| formula | space group | functional | result | experimental value |
|---|---|---|---|---|
| MoMnB₂ | Amm2 | r2SCAN meta-GGA | average volume per atom 9.6 Å^3/atom | - |
| SrNi2P4 | Fddd | r2SCAN meta-GGA | magnetization M 0.00 μB per atom | - |
| MgCuAl₂ | Cmcm | r2SCAN meta-GGA | ΔEf -0.20 eV/atom | formation enthalpy = -63.22 kJ/mol |
| NaLi₂H₃ | Immm | r2SCAN meta-GGA | density 1.08 g/cc; E_coh 2.24 eV/atom | - |